3C-gallium(III) phosphide, uniaxial strain ∥ [110]: +2%, transverse dimensions constant | PBEsol | hole mass (harmonic mean over directions): 0.203 m_e | energy relative to the unstrained cell: 3.965 meV/atom | uniaxial stress, positive in tension: 3.132 GPa [experimental value: unstrained GaP (cubic, F-43m): hole mass 0.6 m_e]
In₂PBr (space group P6̄m2) | rev-vdW-DF2 | formation energy: -0.22 eV/atom
LiAg₇O₄ (lithium silver oxide) (space group C2/m) | PBEsol | theoretical smallest direct gap: 0.512 eV
Mg-Au-Cu compound Mg₂AuCu₃ (space group R3̄m) | SevenNet-l3i5 (machine-learned potential) | lowest optical phonon at the zone centre (negative if imaginary): 49.20 cm⁻¹
LiZr2S4 (space group C2/m), -3.6% biaxial strain in the (100) plane | r2SCAN | volume: 19.4 Å³/atom
Cd2HgS3 (space group I-4m2), -2% biaxial strain in the (001) plane | PET-OMat-S+D3(BJ) (machine-learned potential) | lowest optical phonon at the zone centre (negative if imaginary): 26.04 cm⁻¹
α-AuTi3 (space group Pm-3m) | revPBE | volume: 17.2 Å³/atom [experimental value: volume 17.83 Å³/atom (diffraction)]
TaNbW₂O₈ (tantalum niobium tungsten oxide) (space group Cmm2), -2% isotropic strain within the (010) plane | r2SCAN | lattice constant a: 6.831 Å | lattice constant b: 7.039 Å | lattice constant c: 5.576 Å | density: 9.533 g/cm³ | mean distance to the nearest neighbour: 1.973 Å | shortest distance from O to its first shell of neighbours: 1.890 Å
CaIn₂C₂ (calcium indium carbide) (space group P2/m) | MACE-MPA-0 (machine-learned potential) | shear modulus (Hill average): 26.68 GPa | Young's modulus (Hill average): 70.52 GPa | Poisson's ratio (Hill average): 0.322 | longitudinal speed of sound in a polycrystal: 4.417 km/s | transverse speed of sound in a polycrystal: 2.265 km/s | elastic Debye temperature: 284.2 K
H2SnMoO6 (space group R-3) | PBEsol | theoretical band gap: 1.60 eV
AgCuN (space group P-6m2) | SevenNet-l3i5 (machine-learned potential) (remark: without LO-TO splitting) | highest zone-center phonon: 370 cm-1
Ag-Cu-Sn compound Ag₂CuSn (space group P2₁/m) | PBEsol | lattice constant a: 4.879 Å | lattice constant b: 4.569 Å | lattice constant c: 6.022 Å | density: 9.846 g/cm³ | mean distance to the nearest neighbour: 2.740 Å | β of the conventional cell: 90.15 °
GaAlB₂N₄ (space group R3m) | SCAN | theoretical band gap: 3.17 eV
arsenic pentafluoride (space group P6₃/mmc) | rev-vdW-DF2 | electron effective mass: 0.86 m_e
TaNbCo6 (space group P4/mmm) | LDA | volume: 11.3 Å³/atom
wurtzite gallium antimonide | MACE-MPA-0 (machine-learned potential) | elastic constant C44: 23.15 GPa | Poisson's ratio (Hill average): 0.273 | Vickers hardness (empirical estimate): 4.003 GPa | longitudinal speed of sound in a polycrystal: 3.985 km/s | transverse speed of sound in a polycrystal: 2.226 km/s | elastic Debye temperature: 238.2 K [experimental value: GaSb (F-43m): longitudinal speed of sound 4.26 km/s (298 K), transverse speed of sound 2.52 km/s, Debye temperature 266 K; GaSb (sphalerite, F-43m): Poisson's ratio 0.3; GaSb (zincblende, F-43m): Knoop hardness 448 kgf/mm² (300 K)]
tin(II) sulfide (space group P6₃mc) | rev-vdW-DF2 | lowest optical phonon at the zone centre (negative if imaginary): 39.17 cm⁻¹
MgZnO₂ (magnesium zinc oxide) (space group R3̄m), +1% isotropic strain within the (0001) plane | PBE+D3(BJ) | theoretical smallest direct gap: 2.836 eV [experimental value: MgZnO2 (alloy, P63mc): band gap 4.5 eV (film)]
TiCoCuAg (space group P4mm) | r²SCAN+rVV10 | theoretical band gap: 0.00 eV
SnBi₂Te₄ (tin bismuth telluride), sheet | PBEsol | mean distance to the nearest neighbour: 3.080 Å | height between the outermost atoms: 11.17 Å | lattice constant a: 4.373 Å | mean distance from the Sn site to its 6 nearest neighbours: 3.130 Å
In₄AlGaAs₂Sb₄ (space group Cm), -1% isotropic strain within the (010) plane | vdW-DF-cx | theoretical band gap: 0.00 eV
ScInN₂ (scandium indium nitride) (space group C2/m), +3% isotropic strain within the (001) plane | PET-MAD-S 1.6+D3(BJ) (machine-learned potential) | energy relative to the unstrained cell: 22.25 meV/atom | mean in-plane stress, positive in tension: 9.383 GPa
W-Mo compound WMo₂ (space group C2/m), under +1.8% shear between [010] and [001] | PBEsol | density of states within about 0.2 eV of the Fermi level: 0.546 states/eV per atom | energy relative to the unstrained cell: 2.496 meV/atom | shear stress: 2.775 GPa
zinc-blende NbN (space group F-43m) | MACE-MPA-0 (machine-learned potential) | energy relative to the wurtzite structure: 1.59 meV/atom